Calculated properties

Crystal, Space group, Method, Remark, Result, experiment
MnCrN₂, P4/mmm, DFT-r2SCAN, -, ρ 6.19 g cm⁻³; ΔE vs. competing phases 1 meV/atom; E_coh per atom 4.80 eV/atom; D(EF) 0.17 per eV per atom, -
PbGeS₃, P2₁, r2SCAN+rVV10, -, formation energy per atom -0.50 eV/atom, -
K₂AgPBr₆, Fm3̄m, r2SCAN+rVV10, -, total magnetic moment per atom 0.00 Bohr magnetons per atom, -
Pr₂ScRhO₆, P2₁/c, DFT-HSE06, 4f levels left out, "theoretical smallest direct band-gap energy Eg,dir 3.68 eV", -
Lu₂NCl₂, P3̄m1, rev-vdW-DF2, -, total magnetic moment per atom 0.00 Bohr magnetons per atom, -
NaSc₄Se₅, R3̄m, r2SCAN+rVV10, -, formation energy per atom -1.84 eV/atom, -
HgPb₃Sn₂, P6̄2m, DFT-r2SCAN, -, total magnetic moment per atom 0.00 Bohr magnetons per atom, -
NaPbP, P6₃mc, DFT-r2SCAN, -, static relative permittivity 14.9, -
Li₃Sc(BO₃)₂, C2, DFT-r2SCAN, -, ρ 2.70 g cm⁻³; E_coh per atom 5.94 eV/atom, -
Lu7Te, Cmcm, r2SCAN+rVV10, -, total magnetic moment per atom 0.00 Bohr magnetons per atom, -
GeP, P63/mmc, DFT-HSE06, -, theoretical VBM–CBM gap 0.45 eV, GeP (C2/m): band gap = 0.9 eV
InRhCl₆, P312, rev-vdW-DF2, -, total magnetic moment per atom 0.00 Bohr magnetons per atom, -